Simulation summary

With r²SCAN, we obtain for Cd6Ti6O17(TeO3) (space group No. 1) a volume of 12.2 Å³ per atom.
Calculations on ordered TlBa0.5Sr0.5F3 (space group No. 99) with HSE yield a volume of 21.6 Å³ per atom.
Calculations on Ac2Cu (space group No. 164) with GGA-PBE yield a volume of 35.9 Å³ per atom.
With r2SCAN+rVV10, we obtain for LiIn5Te8 (space group No. 111) a volume of 34.9 Å³ per atom.
With r²SCAN, we obtain for Ag2PbBr4 (space group No. 66) (ISPIN = 1) a volume of 29.8 Å³ per atom.
Calculations on ordered Ag2I0.5Br2Cl0.5 (space group No. 8) with r2SCAN+rVV10 yield a volume of 26.0 Å³ per atom.
With r²SCAN, we obtain for CaZnNCl (space group No. 186) a volume of 16.6 Å³ per atom.
Calculations on zircon-type ScPO4 (space group No. 141) with r²SCAN yield a volume of 10.5 Å³ per atom. In the lab, ScPO4 (I41/amd) shows a volume of 10.43 Å³/atom (diffraction).
Calculations on Hg3Nb3O9Se (space group No. 122) with r²SCAN yield a volume of 14.2 Å³ per atom.
Calculations on Li6Mg5In4Cl20 (space group No. 139) with r2SCAN+rVV10 yield a volume of 21.3 Å³ per atom.
Calculations on NbTeI (space group No. 12) with r2SCAN+rVV10 yield a volume of 29.1 Å³ per atom.
Calculations on Ba2Bi (space group No. 139) with GGA-PBEsol yield a volume of 42.9 Å³ per atom.
Calculations on CaIn2Te (space group I4/mmm) with GGA-PBEsol yield a volume of 30.2 Å³ per atom.
Calculations on ThHgAsP (space group P3m1) with HSE yield a volume of 27.2 Å³ per atom.
With r²SCAN, we obtain for PbHgMo2S4 (space group P3m1) a volume of 21.9 Å³ per atom.
Calculations on AuCl (space group No. 67) with r2SCAN+rVV10 yield a volume of 24.4 Å³ per atom.
Calculations on CuF3 (space group No. 167) with DFT-LDA yield a volume of 10.8 Å³ per atom.
Calculations on kesterite-type Cu2ZnSiTe4 with HSE yield a volume of 26.9 Å³ per atom.
With r²SCAN, we obtain for KCu3S2 (space group No. 12) a volume of 18.1 Å³ per atom. When KCu3S2 (C2/m) is measured, the volume is 18.23 Å³/atom (diffraction).
With r²SCAN, we obtain for Cs2LaI3Br2 (space group Cmcm) a volume of 43.3 Å³ per atom.
With r2SCAN+rVV10, we obtain for Ba2CdAs2 (space group No. 36) a volume of 32.2 Å³ per atom. As measured, it has a volume of 32.18 Å³/atom (150 K, diffraction).
Calculations on LiW2N4H3 (space group No. 160) with vdW-DF3-opt2 yield a volume of 8.7 Å³ per atom.
Calculations on Na2SrSbH (space group No. 140) with r2SCAN+rVV10 yield a volume of 23.9 Å³ per atom.
Calculations on NaTlO (space group No. 156) with r²SCAN yield a volume of 18.6 Å³ per atom.
With r2SCAN+rVV10, we obtain for CaPdTe (space group No. 216) a volume of 24.1 Å³ per atom.
With r2SCAN+rVV10, we obtain for brizziite (NaSbO3) a volume of 12.8 Å³ per atom. As measured, it has a volume of 12.92 Å³/atom (diffraction).
Calculations on PbLa2SeS3 (space group No. 62) with GGA-PBEsol yield a volume of 25.5 Å³ per atom.
Calculations on KTa(PO4)2 (space group No. 15) with r²SCAN yield a volume of 15.2 Å³ per atom.
Calculations on HfZrAu2Ga2 (space group P-6m2) with r²SCAN yield a volume of 18.4 Å³ per atom.
Calculations on YZrSCl2 (space group No. 12) with r²SCAN yield a volume of 23.8 Å³ per atom.
With r²SCAN, we obtain for GaAl3 (space group Pm-3m) a volume of 16.1 Å³ per atom.
Calculations on GaGeS (space group No. 166) with r²SCAN yield a volume of 22.9 Å³ per atom.